With GGA-PBE, we obtain for TlYbSSe (space group R3m) (remark: doubtful) an atomic volume of 26.2 Å³ per atom.

With GGA-PBEsol, we obtain for lanthanum orthotantalate (space group Cmc21) (biaxially strained by +1.2% in the (001) plane) a calculated bandgap of 3.22 eV.

Calculations on ordered In0.5Ga0.5Se (space group P4/mmm) with PET-MAD-S 1.6 (machine-learned potential) (remark: without LO-TO splitting) yield a maximum zone-center phonon frequency (no LO-TO splitting) of 157 cm-1.

Calculations on a 2D form of PtZrS4 (uniaxial strain ε_yy = -2%, y in-plane and ⊥ shortest lattice vector) with GGA-PBEsol yield a lateral strain ε_lat (in-plane) of 0.267 %.

With PBE0, we obtain for HfAl2SrO6 (space group R32) a calculated direct gap E_g,dir of 6.129 eV.

With PBE0, we obtain for ordered Ge0.625Sn0.375 (space group P3m1) (uniaxial strain ∥ [0001]: -2.4%) (remark: doubtful: the step to a band edge, which was taken from another method's bands, may not hold here) a calculated direct gap E_g,dir of 0.422 eV.

Calculations on Cu4AgIr (space group Pm) with SevenNet-l3i5 (machine-learned potential) yield an atomic volume of 13.4 Å³ per atom.

With optB88-vdW, we obtain for WSTe (space group P3m1) a softest optical mode frequency at q = 0 (negative if unstable) of 104.6 cm-1.

With GFN1-xTB (tight binding), we obtain for GeSi3 (space group P2/m) (+2.4% biaxial strain in the (001) plane) (remark: doubtful: the gap is so narrow that the bands may be crossed or inverted) a calculated direct gap E_g,dir of 0.378 eV.

Calculations on Zr2SnBaO6 (space group Pmm2) with PBE0@PBE yield a calculated bandgap of 4.84 eV.

Calculations on Bi4NiPdCs4 (space group C2/m) with WC yield an atomic volume of 38.2 Å³ per atom.

Calculations on ordered In0.5Ga0.5Sb (space group P3m1) (uniaxial strain ∥ [11-20]: -3%) with GGA-PBE yield a softest optical mode frequency at q = 0 (negative if unstable) of 32.19 cm-1.

Calculations on antimony(III) selenide (space group Pnma) (uniaxial strain ∥ [010]: +0.75%) with PBE+D3(BJ) yield an atomic volume of 26.4 Å³ per atom. Experiment gives unstrained Sb2Se3 (Pnma) a volume of 27.09 Å³/atom (diffraction).

With SevenNet-l3i5 (machine-learned potential), we obtain for SnTi2Li4SiO10 (space group P-4m2) a softest optical mode frequency at q = 0 (negative if unstable) of -95.33 cm-1.

Calculations on CsCl-type HgCa (space group Pm-3m) with PBE+D3 yield an atomic volume of 26.4 Å³ per atom.

Calculations on NbSiC2 (space group P63mc) with GGA-PBE yield a density of electronic states g(E) within roughly 0.2 eV on either side of the Fermi level of 0.425 states/eV per atom.